Crystal & Symmetry & Case & Theory & Atomic volume [A^3/atom] & experimental value \\
\hline
rutile GeO2 & P42/mnm & started as rutile & rigid-ion Morse (force field) & 9.4 & volume = 9.26 Å³/atom (diffraction) \\